According to MS2, Al6AsP5 (R3) has a harmonic mean of the directional hole effective masses of 0.457 m_0.
At the OFR2 level, CdPtSi (Pnma) (remark: doubtful: it includes the strain energy of another functional's geometry) shows a heat of formation of -0.4 eV per atom.
At the GGA-PBEsol level, Co7V (Fm-3m) (remark: doubtful) shows a density of electronic states g(E) within roughly 0.4 eV on either side of the Fermi level of 1.244 states/eV per atom, a spin polarization near the Fermi level of -33.53 % and a maximum site-projected spin moment of 1.599 μB.
At the rVV10 level, Ga4SeS3 (C2/m) shows a harmonic mean of the directional hole effective masses of 0.264 m_0, a Voigt–Reuss–Hill shear modulus of 18.90 GPa, a VRH-averaged elastic modulus E of 47.80 GPa and a Hill-averaged Poisson ratio of 0.265.
According to SCAN+rVV10, Zr3HfSe6Te2 (P3m1) has a density of electronic states g(E) within roughly 0.4 eV on either side of the Fermi level of 0.199 states/eV per atom.
According to r²SCAN, the (100) face of VLaO3 (Pnma) (8.2 Å thick layer) (remark: not the ground state) has a net magnetization of 0.4 μ_B/atom.
At the r²SCAN+D3(BJ) level, Pt2TiSe3Te3 (P3m1) shows a cell parameter a of 3.855 Å and a lattice parameter c of 16.53 Å.
At the LAK level, defect chalcopyrite Ga2MnSe4 shows a computed maximum bandgap in the neighbourhood of the Fermi energy of 1.925 eV and a computed E_gap (HOMO-LUMO) of 1.925 eV. Experimentally, it has a band gap of 2.67 eV (defective chalcopyrite, single crystal, 0 K, temperature-dependent optical absorption).
At the BEEF-vdW level, the neutral copper self-interstitial (Cu(i)) in AlGa4Cu (I4/mcm) (24-atom simulation cell) shows a density of electronic states g(E) within roughly 0.4 eV on either side of the Fermi level of 0.322 states/eV per atom.
At the PET-OMat-S (machine-learned potential) level, the (110) face of La2AsSb (P4/mmm) (12.6 Å thick layer) shows a surface energy σ of 0.5 J/m².
At the r²SCAN+D3(BJ) level, a nanosheet of TaZr3S8 (R-3m) (3 layers thick) shows a ⟨dNN⟩ of 2.504 Å, a thickness between the outermost atoms of 14.85 Å and an average interlayer spacing of 5.939 Å.
According to r²SCAN+rVV10, the (10-10) face of In3NiPt2La3 (P-62m) (19.7 Å thick layer) has a surface energy σ of 1.4 J/m².